When CdZn3Hg2S5Se [#8] is calculated with DFT (r2SCAN) (remark: without LO-TO splitting), the ω_max(Γ) is 319 cm^-1. We ran DFT (PBEsol) on PdSn2 [#58] (remark: without LO-TO splitting) and found that its ω_max(Γ) is 195 cm^-1. We ran DFT (PBEsol) on In3GaP3As [Cm] (+1.2% biaxial strain in the (001) plane) (remark: without LO-TO splitting) and found that its ω_max(Γ) is 338 cm^-1. When CuAu2In [#123] is calculated with DFT-LDA, the density of electronic states g(E) within roughly 0.2 eV on either side of the Fermi level is 0.289 states/eV per atom and the mean carrier speed at the Fermi energy is 11.79 10⁵ m/s. When Ni5SiAs [P4/mmm] (+1% uniaxial strain along [001]) is calculated with hybrid DFT (HSE06), the lowest zone-center optical phonon frequency (negative if imaginary) is 141.5 cm^-1. We ran PET-OMAD-S (machine-learned potential) on Ti2RuRh [#225] and found that its cell volume per atom is 14.3 A^3/atom. When LaAg4In2 [#139] is calculated with PET-MAD-S 1.6 (machine-learned potential), the formation energy per atom is -0.26 eV atom⁻¹. When In3AlN3As [#8] is calculated with PBEsol+D3(BJ) (remark: doubtful: it includes the strain energy of another functional's geometry), the formation energy per atom is -0.24 eV atom⁻¹. When CaNi2PdZn2 [#164] is calculated with HSE03 (remark: without LO-TO splitting), the ω_max(Γ) is 232 cm^-1. When Cr2FeAl [#47] (under biaxial strain of -2.4% in the (001) plane) is calculated with optB88-vdW+SOC, the net magnetic moment μ is 0.00 μ_B/atom. When MgIr2Ga [#123] is calculated with PET-OMat-S (machine-learned potential), the lowest zone-center optical phonon frequency (negative if imaginary) is 83.03 cm^-1. We ran r2SCAN+SOC on Heusler ScCo2Sn and found that its density of electronic states g(E) within roughly 0.2 eV on either side of the Fermi level is 0.374 states/eV per atom, its largest local spin magnetic moment μ_spin is 0.855 μ_B and its largest absolute orbital contribution to an atom's magnetic moment is 0.025 μ_B. Measurements on ScCo2Sn (Fm-3m) find an ordered moment of 0.55 μB (for Co, magnetization at 5 K). We ran DFT (PBEsol) on Li4SnSiS6 [#8] (remark: without LO-TO splitting) and found that its ω_max(Γ) is 573 cm^-1. When 2H-WSe2 [P63/mmc] (+2.25% biaxial strain in the (0001) plane) is calculated with r2SCAN+D3(BJ), the energy difference ΔE with respect to the unstrained lattice is 14.75 meV per atom and the avg. in-plane stress (+ = tension) is 5.015 GPa. When magnesite (MgCO3) is calculated with optB88-vdW, the calculated electronic band gap is 5.07 eV. We ran DFT (r2SCAN) on Hf2NbRh6Zn3 [#71] and found that its lowest zone-center optical phonon frequency (negative if imaginary) is 81.14 cm^-1. When TiMnCoGe [#216] is calculated with WC, the cell volume per atom is 12.0 A^3/atom. When Na2LaO6I [R-3] is calculated with r2SCAN+rVV10, the directionally averaged hole effective mass (harmonic mean) is 1.999 m_e. We ran DFT (PBEsol) on AlB2PAs2 [#44] (remark: doubtful) and found that its total (electronic + ionic) dielectric constant is 11.3. When ZnGa2SiN4 [#25] is calculated with DFT (r2SCAN), the cell volume per atom is 10.9 A^3/atom. We ran hybrid DFT (HSE06) on Pd8CuAu [#65] and found that its formation energy per atom is -0.07 eV atom⁻¹. We ran hybrid DFT (HSE06) on MnP [#63] and found that its density of electronic states g(E) within roughly 0.2 eV on either side of the Fermi level is 0.273 states/eV per atom and its mean carrier speed at the Fermi energy is 2.194 10⁵ m/s. We ran DFT (r2SCAN) on CsNa2SbSe2S2 [Fmm2] and found that its total (electronic + ionic) dielectric constant is 7.2. When GaAl7N8 [#65] is calculated with PET-OMat-S (machine-learned potential), the average lattice thermal conductivity at 300 K is 25.25 W/(m K) and the mean κ_lat of the monoisotopic crystal at T = 300 K is 25.34 W/(m K).